Simulation summary

Zr2CdAl (No. 123) by DFT-PBEsol → computed band gap 0.00 eV
CdHg3S3Se (No. 38) by Stillinger-Weber (force field) → bulk modulus B 63 GPa
Ge3S2Te4 (No. 156), biaxially strained by +0.5% in the (0001) plane by DFT-HSE06 → N(E) within ~0.2 eV of E_F 0.475 states/eV per atom
FePt6Zn (No. 123) by vdW-DF-C09 (remark: doubtful: it includes the strain energy of another functional's geometry) → formation energy from the elements -0.27 eV atom⁻¹
Rb4IrS4 (No. 12) by HISS (remark: not the ground state) → average volume per atom 32.2 Å³ per atom
Hf3FeIr2 (No. 123), biaxially strained by +1.2% in the (001) plane by DFT-r2SCAN → lattice parameter a 3.263 Å, cell parameter along the c axis 9.591 Å, ρ_calc 15.86 g/cm3, mean nearest-neighbour distance 2.784 Å, shortest center-to-vertex distance in the Hf coordination polyhedron 2.766 Å, distance from hafnium to the furthest atom in its first coordination sphere 3.271 Å
CoPtFe5 (No. 160) by DFT-r2SCAN → average volume per atom 12.6 Å³ per atom
PbPt2S3Se3 (No. 8) by rev-vdW-DF2 → avg. NN distance at the Pb site (6 neighbors) 2.768 Å
Mn2Fe3Al4 (No. 164) by DFT-HSE06 (remark: doubtful: it includes the strain energy of another functional's geometry) → formation energy from the elements 0.00 eV atom⁻¹
PuCo2Si2 (No. 69) by DFT-r2SCAN → computed band gap 0.00 eV
Ti5WCu4 (No. 123) by DFT-PBEsol → net spin moment 0.26 μB/atom
Sc3As2Se (No. 194) by DFT-PBEsol → average volume per atom 20.0 Å³ per atom
Ti5WRu4 (No. 123) by vdW-DF3-opt2 → N(E) within ~0.2 eV of E_F 0.481 states/eV per atom
Pb2ScBiO6 (No. 225) by DFT-PBEsol → average volume per atom 14.1 Å³ per atom
cristobalite-type GeO2 (No. 92) by DFT (LDA) → average volume per atom 13.7 Å³ per atom; vs expt.: GeO2 (P42/mnm): volume 9.26 Å³/atom (diffraction)
BaZn2Bi2 (No. 139), [110] axis strained uniaxially by +1% by BEEF-vdW (remark: doubtful: the k-mesh, or the interpolation on it, may be too coarse) → strain energy E_s 0.183 meV/atom, uniaxial stress (+ tensile, − compressive) 0.149 GPa
orthorhombic perovskite CaZrO3, [010] axis strained uniaxially by +1.6% by MS0 → absorption edge at α = 10 μm⁻¹ 4.904 eV, reflectance R at λ = 589 nm 12.59 %, real part of the complex refractive index at 589 nm 2.100, extinction coefficient at 589 nm 0.000, real part of the complex refractive index at 193 nm 2.487, extinction coefficient at 193 nm 1.305; vs expt.: unstrained CaZrO3 (orthorhombic perovskite, Pnma): refractive index 2.06 (at 589 nm, greatest principal value)
Mg2AuAlTe4 (No. 121) by MACE-MPA-0 (machine-learned potential) → average volume per atom 32.7 Å³ per atom
Hf2TiPd2Ni2P4 (No. 6), pressure: 8 GPa by vdW-DF-C09 → N(E) within ~0.4 eV of E_F 0.316 states/eV per atom
Cs2La2TeSe3 (No. 156) by SevenNet-l3i5 (machine-learned potential) → bulk modulus B 26 GPa
C6H6N2OSe2 (P21) by HSE06+D3(BJ) → computed band gap 1.93 eV
Ge5Si7C4 (Pm), at 5 GPa by DFT-r2SCAN → distance from silicon to the furthest atom in its first coordination sphere 2.350 Å, relative change in volume ΔV/V_0 -3.896 %
SnC2Si13 (No. 111) by GFN1-xTB (tight binding) (remark: without LO-TO splitting) → top zone-centre optical mode 504 1/cm
CsEuTe2 (No. 194), [0001] axis strained uniaxially by +2.4% by DFT-r2SCAN → net spin moment 1.51 μB/atom
Rh5Co (No. 164) by DFT-HSE06 (remark: doubtful) → average volume per atom 13.4 Å³ per atom
Pt3Ag5 (No. 65) by DFT-PBEsol (remark: without LO-TO splitting) → top zone-centre optical mode 193 1/cm
C6H5FN2 (No. 2), pressure: 1.5 GPa by PET-MAD-S 1.6+D3(BJ) (machine-learned potential) → average volume per atom 9.1 Å³ per atom
CdZn3SSe3 (Cm) by DFT-PBEsol → formation energy from the elements -0.66 eV atom⁻¹
BeZn4Te5 (No. 82) by DFT-r2SCAN → average volume per atom 27.3 Å³ per atom
Hf2Fe2Ir2InGa (No. 115) by DFT (LDA) (remark: doubtful: it includes the strain energy of another functional's geometry) → formation energy from the elements -0.52 eV atom⁻¹
Pb3ZnSSe3 (Amm2), at 0.5 GPa by DFT-HSE06 → average volume per atom 27.6 Å³ per atom
HfGaIr2 (No. 225) by DFT-HSE06 → average volume per atom 15.7 Å³ per atom